- columbite TiO<sub>2</sub>: HSE06 theoretical smallest direct gap 4.178 eV; vs expt.: TiO2 (anatase, I41/amd): smallest direct gap = 3.98 eV (experiment quoted from earlier work)
- Al<sub>2</sub>BiLaO<sub>6</sub> [R32, rhombohedral], +1.5% biaxial strain parallel to (0001): revPBE+D3(BJ) theoretical smallest direct gap 2.382 eV
- SrPbLi<sub>2</sub>H<sub>6</sub> [P4/mmm, tetragonal]: HSE06@PBE theoretical smallest direct gap 3.224 eV
- InSc<sub>2</sub>N<sub>3</sub> [Immm, orthorhombic], -1.2% biaxial strain parallel to (001): PBE theoretical smallest direct gap 1.561 eV
- La2O3 [P6/mmm], started as P321: GW (G0W0 from PBE) theoretical smallest direct gap 3.143 eV; vs expt.: La2O3 (C-form, Ia-3): optical gap = 5.6 eV (film, onset of strong absorption, UV absorption edge)
- Ga5AlN6 [P3m1], -2.4% biaxial strain in the (0001) plane: GW (G0W0 from PBE) theoretical smallest direct gap 3.509 eV
- 2H-WS<sub>2</sub> [P6<sub>3</sub>/mmc, hexagonal], -2.25% [11-20] uniaxial strain, lateral dimensions fixed: HSE06@PBE theoretical smallest direct gap 2.454 eV; vs expt.: unstrained WS2 (P63/mmc): smallest direct gap = 2.0 eV (300 K, A exciton transition energy, exciton binding not added)
- Sc<sub>2</sub>LuLaO<sub>6</sub> [P-3m1, trigonal]: PBEsol theoretical smallest direct gap 3.044 eV
- Al<sub>2</sub>InScN<sub>4</sub> [P3m1, trigonal], at a pressure of 1.5 GPa: PBEsol theoretical smallest direct gap 1.583 eV
- cubic TiBaO<sub>3</sub>, uniaxial strain ε = +1.5% along [110]: HSE06 theoretical smallest direct gap 3.117 eV; vs expt.: unstrained TiBaO3 (Pm-3m): band gap = 3.41 eV (thermal gap from high-temperature equilibrium conductivity (above 600 C), conductivity minimum vs PO2)
- ferroelectric LiNbO3 [R3c], started as Cc: PBE theoretical smallest direct gap 3.577 eV; vs expt.: smallest direct gap = 3.9 eV (single crystal, 298 K, direct transition)
- rutile GeO<sub>2</sub>, -3% biaxial strain parallel to (001): HSE06@PBE theoretical smallest direct gap 3.291 eV; vs expt.: unstrained GeO2 (rutile, P42/mnm): band gap = 4.6 eV
- rock-salt CaO [Fm-3m]: GLLB-SC theoretical smallest direct gap 7.646 eV; vs expt.: smallest direct gap = 6.88 eV (NaCl structure, 2 K, at X)
- Sb2S3 [R-3m], -1.2% biaxial strain in the (0001) plane: PBE+D3(BJ) theoretical smallest direct gap 0.251 eV; vs expt.: unstrained Sb2S3 (Pnma): smallest direct gap = 1.72 eV (single crystal, optical absorption)
- high cristobalite (SiO<sub>2</sub>), -0.5% biaxial strain parallel to (111): PBE0@PBE theoretical smallest direct gap 7.949 eV; vs expt.: unstrained SiO2 (P42/mnm): optical gap = 8.75 eV (single crystal, 290 K, optical absorption threshold)
- ordered ZnS<sub>0.75</sub>Se<sub>0.25</sub> [Pm, monoclinic]: HSEsol theoretical smallest direct gap 2.879 eV
- GaAsP<sub>2</sub>Se<sub>6</sub> [R3, rhombohedral]: GW (G0W0 from PBE) theoretical smallest direct gap 1.336 eV
- In5Al3N8 [P1]: HSE06@PBE theoretical smallest direct gap 1.840 eV
- Mo<sub>2</sub>K<sub>3</sub>O<sub>7</sub>Br [P6<sub>3</sub>/mmc, hexagonal]: AM05 theoretical smallest direct gap 2.963 eV
- InSc<sub>2</sub>YN<sub>4</sub> [I-4m2, tetragonal], uniaxial strain ε = -1.6% along [110]: LDA theoretical smallest direct gap 0.559 eV
- AlF3 [Pm-3m], +3% uniaxial strain along [001]: HSE06@PBE theoretical smallest direct gap 10.44 eV; vs expt.: unstrained AlF3 (R-3c): band gap = 11.0 eV (approximate value)
- ordered In<sub>0.5</sub>Al<sub>0.5</sub>P [P-4m2, tetragonal]: rVV10 theoretical smallest direct gap 1.307 eV; vs expt.: In0.5Al0.5P (alloy, F-43m): smallest direct gap = 2.69 eV (film, 5 K)
- Ga<sub>3</sub>In<sub>3</sub>PAs<sub>5</sub> [Pmm2, orthorhombic], uniaxial strain ε = -0.75% along [001]: PBEsol0 theoretical smallest direct gap 1.546 eV
- ZnSiN<sub>2</sub> [Pna2<sub>1</sub>, orthorhombic], in the unit cell of ZnGeN<sub>2</sub>: PBE0@PBE theoretical smallest direct gap 5.099 eV